Formula	Symmetry	Case	Method	Remark	Result	experiment
Cs2PbHgBr6	P4/mmm	at a pressure of 6 GPa	PBE	-	volume 33.1 Å^3/atom	-
TiV4Si3	I4/mcm	(001) in-plane biaxial strain of +2.4%, no out-of-plane cell relaxation	PBE	doubtful: the average over energy may be far from the value at the Fermi level itself, and can even change the other way	DOS near E_F (about ±0.4 eV) 0.876 states/eV per atom	-
Sn2Cd6Se5Te3	Pm	-	LDA	doubtful: it includes the strain energy of another functional's geometry	E_form -0.32 eV atom⁻¹	-
sillimanite (Al2SiO5)	Pnma	-0.8% biaxial strain in the (100) plane	r2SCAN	-	calculated band-gap energy 6.04 eV	unstrained Al2SiO5 (Pnma): band gap = 9.1 eV (single crystal, XPS valence edge plus core-level electron energy loss onset)